DFT results

| Crystal | Symmetry | System | Theory | Remark | Result | measured |
|---|---|---|---|---|---|---|
| W3MoO12 | I4mm, No. 107 | +0.8% uniaxial strain parallel to [001] | HSE06@PBE | - | theoretical bandgap energy 1.99 eV | - |
| Mg3CdZn2O6 | P3m1, No. 156 | - | DFT-PBE | - | E_f -1.95 eV/atom | - |
| lithium bismuthide | P63/mmc, No. 194 | -1.6% uniaxial strain parallel to [0001] | PBE+D3 | - | effective mass of electrons 0.28 m_0 | - |
| ErFeGe | Pmc21, No. 26 | - | DFT-PBE | - | lattice constant a 3.886 angstrom; unit-cell parameter b 8.019 angstrom; cell length c 6.962 angstrom | - |
| Rb2VCS | P-6m2, No. 187 | - | DFT-PBEsol | - | volume 23.3 A^3/atom | - |
| GeSi2O6 | C222 | +2% biaxial strain in the (100) plane, other dimensions held | DFT (LDA) | doubtful | hole effective mass (harmonic mean over directions) 2.592 m_0 | - |
| T′-phase praseodymium cuprate | - | (001) in-plane biaxial strain of +0.8% | DFT-PBE | - | lattice constant a 4.002 angstrom; cell length c 11.87 angstrom; density ρ 7.150 g/cm^3; mean nearest-neighbour distance 2.201 angstrom; shortest Cu nearest-neighbour distance 2.001 angstrom; longest Cu bond length in the first coordination shell 2.001 angstrom | unstrained Pr2CuO4 (I4/mmm): a = 3.961, c = 12.22 Å (298 K, powder XRD) |
| InGaAlN3 | Cm, No. 8 | +3% uniaxial strain parallel to [100] | DFT-PBE | - | lattice constant a 12.47 angstrom; unit-cell parameter b 3.277 angstrom; cell length c 7.844 angstrom; density ρ 5.445 g/cm^3; mean nearest-neighbour distance 1.978 angstrom; shortest Ga nearest-neighbour distance 1.968 angstrom | - |
| manganese(II,III) oxide | Fd-3m, No. 227 | at 8 gigapascals | DFT-PBEsol | - | volume 9.4 A^3/atom | Mn3O4 (I41/amd) at ambient pressure: volume 11.22 Å³/atom (diffraction) |
| In3P2As | P3m1 | -2% biaxial strain in the (0001) plane | DFT (LDA) | - | volume 24.8 A^3/atom | - |
| Y3InGaN5 | R3m, No. 160 | - | SevenNet-l3i5 (machine-learned potential) | - | min. optical phonon freq. at Γ (imag. as negative) 70.35 1/cm | - |
| ZrBr2 | - | sheet, on the lattice of ZrI2 | DFT-PBEsol | - | EA 3.87 eV | - |
| Y2VCrO6 | P4/mmm, No. 123 | lattice parameters set to Nd2VCrO6 values | DFT-PBE | - | magnetization M 0.47 μB per atom | - |
| palladium monogermanide | P63mc, No. 186 | lattice parameters set to PbGe values | rev-vdW-DF2 | - | min. optical phonon freq. at Γ (imag. as negative) -44.16 1/cm | - |
| CdZnTe2 | P3m1 | -0.8% uniaxial strain along [1-100] | DFT-PBE | - | hole effective mass (harmonic mean over directions) 0.207 m_0 | - |
| CdTeMoO6 | - | freestanding sheet | DFT (LDA) | - | ionization potential (IP) 8.33 eV | - |
| carbon | - | freestanding sheet, biaxially strained in plane by -3% | DFT-PBEsol | - | ΔE vs. the undeformed cell 67.46 meV atom⁻¹; average in-plane stress (tensile positive) -14.63 N/m | - |
| BiSbS3 | - | freestanding sheet | SCAN | - | effective mass of electrons 0.16 m_0 | - |
| BaPbTi2O6 | Amm2 | -1.5% biaxial strain in the (001) plane | DFT-PBEsol | - | longest Ti bond length in the first coordination shell 2.151 angstrom; lattice strain Δd/d0 of the (001) planes 1.026 % | - |
| Al2NP | R3m, No. 160 | - | r2SCAN+rVV10 | - | volume 14.9 A^3/atom | - |
| Ru4RhCo3 | Pmm2, No. 25 | (001) in-plane biaxial strain of +2% | DFT-PBEsol | doubtful | magnetization M 0.38 μB per atom | - |
| SbAlNP | R3m | - | PET-MAD-S 1.6 (machine-learned potential) | - | second-order elastic constant C44 27.99 GPa | - |
| NbVSi2 | Immm, No. 71 | - | PET-MAD-S 1.6 (machine-learned potential) | without LO-TO splitting | top zone-centre optical mode 391 1/cm | - |
| HfTiO4 | P-4m2 | on the lattice of HfZrO4 | DFT-PBE | - | mean nearest-neighbour distance 2.013 angstrom; average distance from the Ti site to its 4 nearest neighbors 1.994 angstrom | - |
| HfO2 | P42/nmc | -2% biaxial strain in the (001) plane | HSE06@PBE | - | theoretical bandgap energy 6.42 eV | unstrained HfO2 (P21/c): band gap 5.9 eV |
| Fe2Co3Pt3 | P-4m2 | - | PET-OMat-S (machine-learned potential) | - | E_f -0.14 eV/atom | - |
| CdHgSSe | P3m1, No. 156 | (0001)-plane biaxial strain: +2%, cell clamped out of plane | DFT (LDA) | - | ΔE vs. the undeformed cell 8.254 meV atom⁻¹; mean in-plane stress (negative in compression) 2.528 GPa | - |
| SrPd2As2 | P4/nmm, No. 129 | lattice parameters set to SrAu2As2 values | SCAN | - | theoretical bandgap energy 0.00 eV | unstrained SrPd2As2 (ThCr2Si2 type, collapsed tetragonal, I4/mmm): band gap 0 eV (a metal, no gap) |
| CsCl-type MgPd | Pm-3m, No. 221 | +2% uniaxial strain parallel to [001] | EAM (force field) | without LO-TO splitting | top zone-centre optical mode 286 1/cm | - |
| CsCl-type cesium auride | - | at 2 gigapascals | GLLB-SC | - | effective mass of electrons 0.27 m_0 | - |
| sodium calcium orthosilicate | I-42m, No. 121 | - | DFT-PBEsol | - | hole effective mass (harmonic mean over directions) 3.691 m_0 | - |
| aluminum nitride | - | - | PET-OMat-S (machine-learned potential) | - | bulk modulus B0 189 GPa | bulk modulus 207.9 GPa (wurtzite) |